Compound, Symmetry, System, Theory, Remark, Result, experiment
K2Ga2As3, P2_1/c, +1.5% strain applied along the [100] axis, DFT-PBEsol, without LO-TO splitting, maximum zone-center phonon frequency (no LO-TO splitting) 250 cm⁻¹, -
PuAl3, Pm-3m, -, DFT (LDA), -, D(E) averaged from about 0.4 eV below to about 0.4 eV above E_F 1.072 states/eV per atom, -
USi3, Pm-3m, +1.5% biaxial strain in the (001) plane, LDA+SOC, -, D(E) averaged from about 0.2 eV below to about 0.2 eV above E_F 0.909 states/eV per atom; avg. Fermi velocity v_F 3.567 10⁵ m/s; strain energy E_s 6.217 meV per atom; half-trace of the in-plane stress tensor (compression negative) 4.096 GPa, -
BiVSe4, C2/m, -, rev-vdW-DF2, -, enthalpy of formation -0.38 eV/atom, -
Pb5CdSe3Te3, P3m1, -, B3LYP, -, theoretical band gap 1.41 eV, -
Ca2AgPd3Al4, P-4m2, -, PET-OMAD-S (machine-learned potential), -, enthalpy of formation -0.64 eV/atom, -
WTi2Si2C5, R3m, under an applied pressure of 2.5 GPa, DFT-r2SCAN, -, volume strain ε_V -1.201 %, -
thortveitite-type Mn2V2O7, -, -, MN15, -, theoretical band gap 4.59 eV, "band gap 1.75 eV (beta, monoclinic thortveitite-like, powder, UV-vis diffuse reflectance)"
CrPt5, P4/mmm, -, TM, -, D(E) averaged from about 0.2 eV below to about 0.2 eV above E_F 1.203 states/eV per atom; electron spin polarization in an energy window around E_F 8.63 %; maximum spin magnetic moment on a single atom 0.964 μB, -
Ti3Pt2NiSi3, P3m1, +2% strain applied along the [11-20] axis, DFT-PBEsol, doubtful, effective mass of electrons 2.04 m_0, -
SrPbZnSb2, Cmc2_1, with the lattice vectors of SrSnZnSb2, DFT-r2SCAN, -, optical reflectivity at a wavelength of 589 nm 50.90 %; refractive index n (λ = 589 nm) 4.354; extinction coefficient k at 589 nm 2.608; refractive index n (λ = 193 nm) 0.677; extinction coefficient k at 193 nm 2.066, -
Fe3MnNi8, C2/m, -, DFT (LDA), -, magnetization M 1.26 μB per atom, -
FeTe, Cmcm, on the lattice of VTe, DFT (LDA), -, magnetization M 0.00 μB per atom, -
BaCa3Te4, Cmmm, -, DFT-HSE06, -, theoretical band gap 2.25 eV, -
Sn4PbSe5, I4/m, -, DFT-PBEsol, -, theoretical band gap 0.00 eV, -
TiMo2Si3Ge3, C2, "+2.4% uniaxial strain along [010], other dimensions held", DFT-HSE06, -, theoretical band gap 0.00 eV, -
Zr2TiWN4, C2/m, -, PET-OMat-S (machine-learned potential), without LO-TO splitting, maximum zone-center phonon frequency (no LO-TO splitting) 537 cm⁻¹, -
CdGa2O4, P-42m, -, DFT-PBEsol, -, theoretical minimum direct energy gap 1.421 eV, "CdGa2O4 (Fd-3m): band gap 3.5 eV (powder, diffuse reflectance)"
VMn2GaO6, R3, (0001) plane strained biaxially by -1.6%, DFT-PBEsol, -, volume 9.8 A^3/atom, -
Cs2GeCl5Br, I4mm, +3% strain applied along the [001] axis, DFT-HSE06, -, theoretical band gap 3.34 eV, -
NbPtCu4, F-43m, (001) plane strained biaxially by +3.6%, DFT-r2SCAN, -, volume 13.4 A^3/atom, -
GaVO4, Cmmm, -, TASK, -, harmonic mean of the directional hole effective masses 1.741 m_0, -
FeAlSn, I4mm, with the lattice vectors of FeAlGe, MS1, -, D(E) averaged from about 0.2 eV below to about 0.2 eV above E_F 0.150 states/eV per atom; avg. Fermi velocity v_F 6.011 10⁵ m/s; electron spin polarization in an energy window around E_F 99.96 %; maximum spin magnetic moment on a single atom 1.126 μB, -
Zr3Bi2As, Cmcm, -, DFT-PBEsol, without LO-TO splitting, maximum zone-center phonon frequency (no LO-TO splitting) 222 cm⁻¹, -